First-principles data

## Cd$_{6}$S$_{3}$SeTe$_{2}$ (space group P3m1)
DFT-LDA results
lattice constant a: 4.256 Å
c-axis lattice parameter: 20.94 Å
mass density: 5.585 g/cm3
average nearest-neighbor distance: 2.561 Å
smallest first-neighbour distance of selenium: 2.590 Å
longest Se–neighbour distance in the first coordination sphere: 2.605 Å

## PbSi2C3 (space group P63mc)
DFT (PBEsol) results
lattice constant a: 3.275 Å
c-axis lattice parameter: 16.38 Å
mass density: 6.533 g/cm3
average nearest-neighbor distance: 1.927 Å
smallest first-neighbour distance of silicon: 1.837 Å
longest Si–neighbour distance in the first coordination sphere: 1.986 Å

## hcp Cu (space group P63/mmc), at 3 GPa
DFT (PBEsol) results
lattice constant a: 2.509 Å
c-axis lattice parameter: 4.097 Å
mass density: 9.449 g/cm3
average nearest-neighbor distance: 2.509 Å
smallest first-neighbour distance of copper: 2.509 Å
longest Cu–neighbour distance in the first coordination sphere: 2.509 Å
observed: Cu (fcc, Fm-3m) at ambient pressure: density = 8.92 g/cm³ (298 K)

## Ti$_{2}$ZrPb$_{3}$O$_{9}$ (space group Pmm2), (100) plane strained biaxially by +1.5%
DFT-LDA results
lattice constant a: 3.893 Å
b lattice parameter: 11.89 Å
c-axis lattice parameter: 4.252 Å
mass density: 8.035 g/cm3
average nearest-neighbor distance: 2.014 Å
smallest first-neighbour distance of titanium: 1.761 Å

## Ti$_{4}$GeSi$_{7}$ (space group C2)
DFT (PBE) results
lattice constant a: 4.840 Å
b lattice parameter: 8.300 Å
c-axis lattice parameter: 8.605 Å
mass density: 4.426 g/cm3
average nearest-neighbor distance: 2.545 Å
conventional unit-cell parameter β: 90.03 degrees

## SnCoCuAg (space group F-43m), external pressure of 10 GPa
DFT (PBEsol) results
lattice constant a: 6.043 Å
mass density: 10.51 g/cm3
average nearest-neighbor distance: 2.617 Å
smallest first-neighbour distance of silver: 2.617 Å
longest Ag–neighbour distance in the first coordination sphere: 2.617 Å
volume strain ε$_{V}$: -6.073 %

## NaLiCr2F8 (space group Immm), +1.6% biaxial strain in the (100) plane
DFT (PBEsol) results
lattice constant a: 6.022 Å
b lattice parameter: 6.667 Å
c-axis lattice parameter: 7.263 Å
mass density: 3.256 g/cm3
average nearest-neighbor distance: 1.937 Å
smallest first-neighbour distance of chromium: 1.876 Å

## SnAlMg$_{6}$ (space group P-6m2), (11-20) plane strained biaxially by +2.25%
DFT (PBE) results
lattice constant a: 6.348 Å
c-axis lattice parameter: 5.272 Å
mass density: 2.684 g/cm3
average nearest-neighbor distance: 3.067 Å
smallest first-neighbour distance of magnesium: 3.042 Å
longest Mg–neighbour distance in the first coordination sphere: 3.241 Å

## FeCrB$_{8}$ (space group P2/m)
DFT (PBEsol) results
lattice constant a: 4.577 Å
b lattice parameter: 2.921 Å
c-axis lattice parameter: 5.346 Å
mass density: 4.515 g/cm3
average nearest-neighbor distance: 1.772 Å
conventional unit-cell parameter β: 90.31 degrees

## IrRu (space group R-3m)
DFT (PBEsol) results
lattice constant a: 2.687 Å
c-axis lattice parameter: 26.33 Å
mass density: 17.75 g/cm3
average nearest-neighbor distance: 2.662 Å

## MgZn3O4 (space group Cm), +2.4% biaxial strain in the (100) plane
DFT (PBEsol) results
lattice constant a: 11.60 Å
b lattice parameter: 3.328 Å
c-axis lattice parameter: 5.736 Å
mass density: 4.908 g/cm3
average nearest-neighbor distance: 1.983 Å
smallest first-neighbour distance of zinc: 1.974 Å

## rhombohedral LaAlO3 (space group R-3c)
DFT-LDA results
lattice constant a: 5.309 Å
c-axis lattice parameter: 12.95 Å
mass density: 6.741 g/cm3
average nearest-neighbor distance: 2.002 Å
smallest first-neighbour distance of oxygen: 1.882 Å
longest O–neighbour distance in the first coordination sphere: 1.882 Å
observed: a = 5.386, c = 13.191 Å (diffraction), density = 6.51 g/cm³ (pseudocubic perovskite, single crystal, 298 K)

## kieserite-type H₂CoSeO₅, -1% (001) biaxial strain
DFT (PBE) results
lattice constant a: 7.016 Å
b lattice parameter: 8.085 Å
c-axis lattice parameter: 7.707 Å
mass density: 3.696 g/cm3
average nearest-neighbor distance: 1.496 Å
smallest first-neighbour distance of hydrogen: 1.001 Å

## Pb2SnTi3O9 (space group P-3m1)
r2SCAN meta-GGA results
lattice constant a: 5.556 Å
c-axis lattice parameter: 6.804 Å
mass density: 7.492 g/cm3
average nearest-neighbor distance: 2.122 Å

## NiPt$_{2}$IrSi$_{4}$ (space group Pm), (100) plane strained biaxially by -1.5%
DFT-LDA results
lattice constant a: 5.425 Å
b lattice parameter: 3.433 Å
c-axis lattice parameter: 5.796 Å
mass density: 11.59 g/cm3
average nearest-neighbor distance: 2.348 Å
smallest first-neighbour distance of nickel: 2.312 Å

## AlNaTe$_{2}$ (space group I4/mcm)
DFT (PBEsol) results
lattice constant a: 8.126 Å
c-axis lattice parameter: 6.780 Å
mass density: 4.528 g/cm3
average nearest-neighbor distance: 2.834 Å
observed: a = 8.31 Å